First-principles data

formula & space group & case & lab value & theory & result \\
\hline
Pd$_{2}$NiZn & P4/mmm, no. 123 & neutral Zn on the Pd site (ZnPd), supercell of 32 atoms & - & HSEsol & electronic DOS in a window of about ±0.4 eV centered on the Fermi energy 0.443 states/eV per atom \\
CeTe$_{2}$ & P4/nmm, no. 129 & - & ordered moment = 0.98 μB (for Ce, neutron powder diffraction) & DFT (r2SCAN) & electronic DOS in a window of about ±0.4 eV centered on the Fermi energy 1.071 states/eV per atom; degree of spin polarisation around E$_{F}$ 86.17 %; highest spin moment of any atom 0.966 μB \\
La$_{3}$CrAl$_{3}$Ge$_{2}$ & P31m, no. 157 & - & - & hybrid DFT (HSE06) & electronic DOS in a window of about ±0.4 eV centered on the Fermi energy 0.281 states/eV per atom; degree of spin polarisation around E$_{F}$ -4.30 %; highest spin moment of any atom 3.652 μB \\
MoCu$_{3}$Te$_{4}$ & P-43m, no. 215 & neutral Te monovacancy (VTe), supercell of 32 atoms & - & r2SCAN+SOC & electronic DOS in a window of about ±0.4 eV centered on the Fermi energy 0.603 states/eV per atom \\
CaYIrZn & C2 & - & - & hybrid DFT (HSE06) & electronic DOS in a window of about ±0.4 eV centered on the Fermi energy 0.505 states/eV per atom \\
Sc$_{4}$SnBiN$_{2}$ & P-6m2, no. 187 & neutral Sc on the Bi site (ScBi), supercell of 32 atoms & - & BEEF-vdW & electronic DOS in a window of about ±0.4 eV centered on the Fermi energy 0.548 states/eV per atom \\
Cu$_{6}$NbO$_{8}$ & Fm-3m, no. 225 & neutral O monovacancy (VO), supercell of 30 atoms & - & r2SCAN+D3(BJ) & electronic DOS in a window of about ±0.4 eV centered on the Fermi energy 0.402 states/eV per atom \\
Ta$_{3}$TiMo$_{2}$Pt$_{2}$ & I4mm, no. 107 & - & - & DFT (r2SCAN) & electronic DOS in a window of about ±0.4 eV centered on the Fermi energy 0.716 states/eV per atom \\
Fe2Si & P-3m1 & Sn substituting for Fe (next to 2 Fe and 6 Si), 1 in 24 & - & DFT (PBEsol) & electronic DOS in a window of about ±0.4 eV centered on the Fermi energy 0.719 states/eV per atom; degree of spin polarisation around E$_{F}$ 6.88 %; net spin magnetization integrated over the cell 25.9 μB; highest spin moment of any atom 2.577 μB \\
Ni$_{6}$Ge$_{2}$Si & P-62m, no. 189 & - & - & DFT (LDA) & electronic DOS in a window of about ±0.4 eV centered on the Fermi energy 0.441 states/eV per atom \\
CoAl$_{2}$ & P4/mmm, no. 123 & Ge-for-Al substitution (GeAl), substitution level 1/16 & - & hybrid DFT (HSE06) & electronic DOS in a window of about ±0.4 eV centered on the Fermi energy 0.324 states/eV per atom \\
Ta$_{3}$V$_{2}$CN$_{4}$ & P-6m2, no. 187 & neutral C monovacancy (v$_{\mathrm{C}}$), supercell of 40 atoms & - & rMS-RPBEl & electronic DOS in a window of about ±0.4 eV centered on the Fermi energy 0.358 states/eV per atom \\
LaHfNbN$_{3}$ & P2$_{1}$/m, no. 11 & neutral La monovacancy (VLa), supercell of 24 atoms & - & DFT (PBEsol) & electronic DOS in a window of about ±0.4 eV centered on the Fermi energy 0.385 states/eV per atom \\
Hf2Pd3Ag & P4mm & - & - & DFT (PBEsol) & electronic DOS in a window of about ±0.4 eV centered on the Fermi energy 0.406 states/eV per atom \\
MnSnSe$_{4}$ & - & neutral Se monovacancy (VSe) (next to 1 Mn and 2 Sn) in a sheet, supercell of 36 atoms & - & DFT (LDA) & electronic DOS in a window of about ±0.4 eV centered on the Fermi energy 0.333 states/eV per atom; degree of spin polarisation around E$_{F}$ -31.61 %; highest spin moment of any atom 2.837 μB \\
ScMnFe4 & F-43m & neutral Fe-on-Mn antisite, 24-atom cell & - & DFT (r2SCAN) & electronic DOS in a window of about ±0.4 eV centered on the Fermi energy 1.083 states/eV per atom; degree of spin polarisation around E$_{F}$ -59.36 %; net spin magnetization integrated over the cell 50.83 μB; highest spin moment of any atom 3.852 μB \\
Ta$_{3}$PbS$_{6}$ & P6$_{3}$/mcm, no. 193 & neutral Ta monovacancy (VTa) (site 2 of 2), supercell of 40 atoms & - & AM05 & electronic DOS in a window of about ±0.4 eV centered on the Fermi energy 0.335 states/eV per atom \\
CrGeO$_{4}$ & I4$_{1}$md, no. 109 & - & - & r2SCAN+rVV10 & electronic DOS in a window of about ±0.4 eV centered on the Fermi energy 0.158 states/eV per atom; degree of spin polarisation around E$_{F}$ 99.07 %; highest spin moment of any atom 1.897 μB \\
A15 W$_{3}$Si & - & - & - & r2SCAN-L & electronic DOS in a window of about ±0.4 eV centered on the Fermi energy 0.434 states/eV per atom \\
MgSc4Zr & P4/mmm & Nb substituting for Sc (next to 8 Sc and 4 Zr), 1 in 16 & - & DFT (PBEsol) & electronic DOS in a window of about ±0.4 eV centered on the Fermi energy 1.377 states/eV per atom \\
MgLa2Pt3Zn4 & P-4m2 & - & - & DFT (PBEsol) & electronic DOS in a window of about ±0.4 eV centered on the Fermi energy 0.514 states/eV per atom \\
Hf$_{2}$ZrSe$_{2}$Te$_{4}$ & P3m1, no. 156 & neutral Se on the Zr site (SeZr), supercell of 36 atoms & - & HSE06+D3(BJ) & electronic DOS in a window of about ±0.4 eV centered on the Fermi energy 0.126 states/eV per atom \\
Sc$_{4}$IrPd$_{3}$ & P4/mmm, no. 123 & Ag-for-Pd substitution (AgPd) (14-fold site), substitution level 1/12 & - & DFT (r2SCAN) & electronic DOS in a window of about ±0.4 eV centered on the Fermi energy 0.623 states/eV per atom \\
SrPdAuSi$_{2}$ & I-4m2, no. 119 & - & - & DFT (r2SCAN) & electronic DOS in a window of about ±0.4 eV centered on the Fermi energy 0.409 states/eV per atom \\
V3GaN & Cmcm & neutral V vacancy (site 2 of 2), 30-atom cell & - & DFT (r2SCAN) & electronic DOS in a window of about ±0.4 eV centered on the Fermi energy 0.682 states/eV per atom \\
Hf$_{3}$Zr$_{3}$IrSb$_{2}$ & P31m, no. 157 & - & - & HISS & electronic DOS in a window of about ±0.4 eV centered on the Fermi energy 0.475 states/eV per atom \\
Ir$_{2}$Rh$_{7}$ & P-31m, no. 162 & Ni-for-Ir substitution (NiIr), substitution level 1/6 & - & HSEsol & electronic DOS in a window of about ±0.4 eV centered on the Fermi energy 0.947 states/eV per atom \\
Sc$_{2}$Zr$_{2}$BiAs & I4mm, no. 107 & neutral Zr on the Bi site (ZrBi), supercell of 30 atoms & - & DFT (PBEsol) & electronic DOS in a window of about ±0.4 eV centered on the Fermi energy 0.858 states/eV per atom \\
Pd2Ge & P31m & As substituting for Pd (11-fold site), 1 in 18 & - & DFT (r2SCAN) & electronic DOS in a window of about ±0.4 eV centered on the Fermi energy 0.231 states/eV per atom \\
Mn$_{4}$CuAl$_{5}$ & P4/mmm, no. 123 & neutral Cu monovacancy (VCu), supercell of 40 atoms & - & r2SCAN+rVV10 & electronic DOS in a window of about ±0.4 eV centered on the Fermi energy 0.458 states/eV per atom; degree of spin polarisation around E$_{F}$ -27.46 %; net spin magnetization integrated over the cell 43.49 μB; highest spin moment of any atom 2.988 μB \\
SnPt3Se8 & P-3m1 & As substituting for Se (site 1 of 4), 1 in 32 & - & r2SCAN+SOC & electronic DOS in a window of about ±0.4 eV centered on the Fermi energy 0.144 states/eV per atom \\
Y2NiZn7 & P-4m2 & - & - & hybrid DFT (HSE06) & electronic DOS in a window of about ±0.4 eV centered on the Fermi energy 0.482 states/eV per atom \\